Computed values

Crystal & Space group & Case & Functional & Remark & Computed band-gap energy [eV] & measured \\
\hline
orthorhombic AlRuGa & #63 & - & HSEsol & doubtful & 0.32 & - \\
monoclinic InGeS3 & #12 & -1% equibiaxial strain in (001) & optB86b-vdW & - & 0.80 & - \\
rhombohedral ErScO2 & #166 & - & hybrid DFT (HSE06) & - & 0.00 & - \\
tetragonal Au2CdGeTe4 & #121 & - & HSE12s & - & 0.00 & - \\
trigonal RhNiCu & #156 & - & hybrid DFT (HSE06) & - & 0.00 & - \\
tetragonal W2Ir3Zn & #123 & - & hybrid DFT (HSE06) & - & 0.00 & - \\
V6RuCo & Pm-3 & - & HISS & - & 0.00 & - \\
CaCo2Si2 & I4/mmm & on the lattice of CaAg2Si2 & PBEsol+DMFT & - & 0.00 & - \\
rhombohedral B2Al2P3Sb & #160 & - & hybrid DFT (HSE06) & - & 0.00 & - \\
monoclinic ordered Hf0.5Ti0.5NBr & #10 & - & HSE06+D3(BJ) & - & 1.74 & - \\
monoclinic PbZrO3 & #11 & - & TASK & - & 4.16 & - \\
vaterite CaCO3 (Ama2 model) & - & - & hybrid DFT (HSE06) & - & 6.67 & - \\
monoclinic Nb2Ta & #12 & - & MS1 & - & 0.00 & - \\
NaCl-type MgSe & - & uniaxial strain ∥ [001]: +1.2% & hybrid DFT (HSE06) & - & 2.57 & unstrained MgSe (zinc blende, F-43m): band gap = 4.05 eV (300 K) \\
CaCuSb & P63/mmc & - & HISS & doubtful & 0.57 & - \\
rhombohedral CaNi4S8 & #166 & - & HSE03 & - & 0.00 & - \\
HgZn4Te4S & I-4 & - & DD-r2SCANH+SOC & - & 1.75 & - \\
AlInSiS & Cc & - & GW (G0W0@PBE) & - & 1.83 & - \\
orthorhombic Zr2MnB4 & #71 & - & r2SCAN+rVV10 & - & 0.00 & - \\
antiperovskite Li3SeF & - & - & DD-RSH-CAM & - & 5.93 & - \\
orthorhombic GaAl2BAs4 & #38 & using the GaAl2BP4 cell parameters & DFT (PBEsol) & - & 0.36 & - \\
monoclinic ScGaSe2O6F2 & #6 & using the LuScSe2O6F2 cell parameters & hybrid DFT (HSE06) & - & 3.74 & - \\
monoclinic YBO3 & #11 & using the LaBO3 cell parameters & r2SCANh & - & 5.57 & - \\
tetragonal Ga2AlN3 & #119 & (110) in-plane biaxial strain of -2.25%, no out-of-plane cell relaxation & DD-RSH-CAM & - & 4.70 & Ga2AlN3 (alloy, P63mc): band gap = 4.09 eV (film, photoluminescence peak) \\
tetragonal RbAg2CuS2 & #139 & using the RbNa2CuS2 cell parameters & DFT (PBEsol) & doubtful: the gap is so narrow that the bands may be crossed or inverted & 0.12 & - \\
rhombohedral CrSiTe3 & #148 & uniaxial strain ∥ [1-100]: +1.6% & MS1 & - & 0.83 & unstrained CrSiTe3 (layered rhombohedral R-3): band gap = 0.4 eV (single crystal, 300 K, UV-visible absorption) \\
tetragonal Ti2NiGa & #123 & - & hybrid DFT (HSE06) & - & 0.00 & - \\
Pd2InHf & P4/mmm & on the lattice of Pd2InAl & HISS & - & 0.00 & unstrained Pd2InHf (Heusler, Fm-3m): band gap = 0 eV (a metal, no gap) \\
rhombohedral Pb4CdSTe4 & #166 & - & DFT (r2SCAN) & - & 0.72 & - \\
Ti6CSb & R-3 & - & HISS+SOC & - & 0.00 & - \\
cubic Sr2AgGa & #225 & - & DFT (r2SCAN) & - & 0.00 & - \\
monoclinic KRbIn2As2O & #8 & - & r2SCANh & - & 1.71 & - \\